Compound; Symmetry; Case; expt.; Theory; Remark; Calculated band gap [eV]
CaTa₂O₆ (calcium metatantalate); P4₂/mnm; -; CaTa2O6 (phase not stated): band gap = 4.0 eV; r²SCAN; -; 3.15
LiAgCu; Imma; -; -; PBE; -; 0.00
LaB₂C₂; P4/mbm; +1.5% strain along [110], no Poisson relaxation; -; vdW-DF-cx; -; 0.00
ordered Sr₀.₅Ca₀.₅TiO₃; Imm2; -; -; PBEsol; -; 2.16
Ta2O5; Cmmm; -; Ta2O5 (phase not stated): band gap = 4.0 eV (n-type); HSE06@PBE; -; 3.94
GeZr₂O₆; C222; -; -; r²SCAN; -; 5.09
B2PN; P-4m2; -; -; GFN1-xTB (tight binding); -; 2.77
ScAgCl₄; P2/m; -; -; PBE+D3(BJ); -; 1.75
PrBi₂O₄Br; P4/mmm; -; -; PBEsol; -; 0.00
ordered In₀.₅Ga₀.₅Sb₀.₇₅P₀.₂₅; R3m; (0001) plane strained biaxially by +1%; -; PBEsol+D3(BJ); -; 0.00
Cd₂HfGeO₆; R3; -; -; HSE06@PBE; -; 3.36
SnS (tin monosulfide); Imm2; (010) plane strained biaxially by +2.4%; unstrained SnS (alpha-SnS, orthorhombic Pnma): band gap = 1.05 eV; LDA+SOC; -; 0.36
ordered In₂S₁.₅Se₁.₅; P2/m; -; -; HSE06@PBE; -; 0.86
InNaO; P4/mmm; (001) plane strained biaxially by +1.5%; -; PBE; -; 0.00
TiSiC2; P3m1; +1.6% biaxial strain in the (11-20) plane, other dimensions held; -; HSE06; -; 1.72
ordered PbHf₀.₅Ti₀.₅O₃; P4mm; -; -; mBJ; -; 3.15
GeBiInTe4; -; sheet; -; PBEsol; -; 0.00
ordered Hf₀.₅Ti₀.₅Ge; Pmma; -; -; WC; -; 0.00
BeHg₃Zn₂Se₆; Cm; -; -; PBEsol; -; 0.00
KScTi₂O₆; I-42m; -; -; rSCAN; -; 2.45
A-type yttrium oxide; P-3m1; (11-20) in-plane biaxial strain of +3%, no out-of-plane cell relaxation; unstrained Y2O3 (cubic, Ia-3): band gap = 5.6 eV; PBEsol; -; 3.99
ordered In₀.₂₅Al₀.₇₅N; P3m1; uniaxially strained by -2.4% along [0001]; -; HSE06@PBE; -; 2.80
Ba₂TiSnO₆; P4/mmm; -; -; PBE0; -; 3.98
MgSnSSe; P-6m2; at 6 GPa; -; r2SCANh; -; 0.00
WZ aluminum arsenide; -; -; AlAs (F-43m): band gap = 2.15 eV (300 K); GW (G0W0 from PBEsol); -; 2.37
Si₅C₃Ge₂; Cm; uniaxially strained by +2.4% along [001]; -; GFN1-xTB (tight binding); doubtful: this method may have relaxed the cell to another structure than the given one; 0.00
Sn₂OF₂; C2/m; (100) plane strained biaxially by +0.8%; -; rev-vdW-DF2; doubtful: the cell may not be fully relaxed; 2.46
PbHg₄SeTe₄; R3m; -; -; HSE06; -; 0.17
ordered GaP₀.₅As₀.₅; Pmn2₁; -; GaP0.5As0.5 (alloy, F-43m): band gap = 2.05 eV; HSE06; -; 1.84
ordered Sn₀.₅Ge₀.₅; P3m1; (0001) plane strained biaxially by +2.4%; -; PBE; -; 0.00
MgSiN₂ (magnesium silicon nitride); R-3m; -; MgSiN2 (Pna21): band gap = 5.6 eV (X-ray emission and absorption); PW91; -; 4.35
K2MoO4; Fd-3m; -; -; PBE; -; 4.31